Computed values

Compound	Space group	Case	Theory	Remark	Result	experimental value
TaNbV	Imma, orthorhombic	-	PET-OMat-S (machine-learned potential)	without LO-TO splitting	highest zone-center phonon frequency 367 cm-1	-
WMoN₂Br₂	P6̄m2, hexagonal	-	DFT (PBE)	-	density of states within about 0.2 eV of the Fermi level 0.703 states/eV per atom	-
NbMo₃S₇Se	P3m1, trigonal	external pressure of 4 GPa	PBE+D3(BJ)	-	lattice constant a 3.165 Å; lattice constant c 23.23 Å; density 5.639 g/cm³; mean distance to the nearest neighbour 2.411 Å; shortest distance from Se to its first shell of neighbours 2.512 Å; longest distance from Se to its first shell of neighbours 2.512 Å	-
HfZr2TiN4	Cccm	-	PET-MAD-S 1.6 (machine-learned potential)	-	shear modulus (Hill average) 136.1 GPa; Young's modulus (Hill average) 338.4 GPa; highest zone-centre vibration of the computed cell 556.5 cm⁻¹; energy relative to the I4/mmm order -7.177 meV/atom	-
rhombohedral yttrium oxyfluoride	R3̄m, rhombohedral	-	HSE03	-	calculated smallest direct gap 6.401 eV	band gap = 7.2 eV (powder)
Cd4Pb2S3Se3	P3m1	-	DFT-LDA	-	volume 28.6 Å³/atom	-
ZnCdPbO₃	P4mm, tetragonal	external pressure of 6 GPa	LDA (VWN)	-	density of states within about 0.4 eV of the Fermi level 0.078 states/eV per atom	-
Co₃ZnN	Pm3̄m, cubic	FM ordering	DFT (r2SCAN)	-	density of states within about 0.4 eV of the Fermi level 0.553 states/eV per atom; spin polarisation near the Fermi level -51.09 %; largest spin moment on one atom 1.244 μB	-
In₂GaAlN₄	I4̄, tetragonal	+1.5% shear deformation between [100] and [001]	HSE06@PBE	-	calculated band gap 2.02 eV	-
Pb₂TiMnO₆	P4/mmm, tetragonal	-	PET-OMat-S (machine-learned potential)	-	volume 12.2 Å³/atom	-
Sc₂TaNbO₈	P2, monoclinic	-	r2SCANh	-	calculated band gap 5.04 eV	-
LaLuAl₂O₆	R32, rhombohedral	-	SevenNet-l3i5 (machine-learned potential)	-	formation energy -3.29 eV/atom	-
CrNbTe₄	-	freestanding sheet, +2% in-plane biaxial strain	DFT (PBE)	-	net magnetic moment 0.42 μB/atom	-
La₃NiGe₆	Cmcm, orthorhombic	-	DFT (PBE)	-	largest spin moment on one atom 0.000 μB	-
InGaAsSb	P222₁, orthorhombic	-	MACE-MPA-0 (machine-learned potential)	-	lowest optical phonon at the zone centre (negative if imaginary) 43.89 cm⁻¹	-
cristobalite-type BAsO4	I-4	+3% biaxial strain in the (110) plane, other dimensions held	DFT-LDA	-	energy relative to the unstrained cell 9.338 meV/atom; mean in-plane stress, positive in tension 4.287 GPa	-
K₂Sn₂Si₂O₇	P3̄m1, trigonal	-	SevenNet-0 (machine-learned potential)	-	shear modulus (Hill average) 24.56 GPa; Young's modulus (Hill average) 62.04 GPa; Poisson's ratio (Hill average) 0.263; longitudinal speed of sound in a polycrystal 4.523 km/s; transverse speed of sound in a polycrystal 2.564 km/s; elastic Debye temperature 333.1 K	-
TaMoPt₄Si₆	Pm, monoclinic	uniaxial strain ε = -0.8% along [001]	DFT (PBE)	-	lattice constant a 5.537 Å; lattice constant b 3.567 Å; lattice constant c 9.218 Å; density 11.18 g/cm³; mean distance to the nearest neighbour 2.460 Å; shortest distance from Ta to its first shell of neighbours 2.582 Å	-
NbTiSi4	Amm2	on the lattice of HfTiSi4	AM05	-	density of states within about 0.2 eV of the Fermi level 0.459 states/eV per atom	-
SnGe	F4̄3m, cubic	-	DFT (r2SCAN)	-	volume 28.7 Å³/atom	-
PbTiO₂Se	P4mm, tetragonal	-	SevenNet-l3i5 (machine-learned potential)	-	lowest optical phonon at the zone centre (negative if imaginary) 23.26 cm⁻¹	-
Ga₄TeSe₃	P3̄m1, trigonal	+2.25% shear deformation between [112̄0] and [0001]	HSE06@PBE	-	calculated smallest direct gap 1.316 eV	-
Ti₂ZrWSi₄	Pm, monoclinic	-	PET-OMat-S (machine-learned potential)	-	bulk modulus 160 GPa	-
GeTiO4	P312	on the lattice of GeSiO4	LAK	-	calculated smallest direct gap 5.038 eV	-